As measured, unstrained InTe (I4/mcm) has a band gap of 0.22 eV (polycrystal, optical absorption). Within HSE06@PBE, InTe (R3m, No. 160) ((0001) plane strained biaxially by -1.2%) is found to have a calculated E_g of 0.78 eV.